ordered Cd0.5Zn0.5Se in P-4m2, #115 was studied in DD-RSH-CAM with spin-orbit coupling, where its calculated energy band gap equals 2.2 eV. In experiments on Cd0.5Zn0.5Se (alloy, F-43m), the band gap is 2.1 eV (experimental value quoted from Adachi's 2009 compilation). Within r2SCAN+rVV10, TlCa2Cl5 in Cmcm, #63 is found to have a G of 11 GPa and a Young's modulus of 28 GPa. Within r²SCAN, Y2SbSe in Pmmn, #59 is found to have a mean atomic volume of 27 Å³ per atom. Within r2SCAN+rVV10, Nd4As3S in I4/mmm, #139 is found to have a mean atomic volume of 26 Å³ per atom.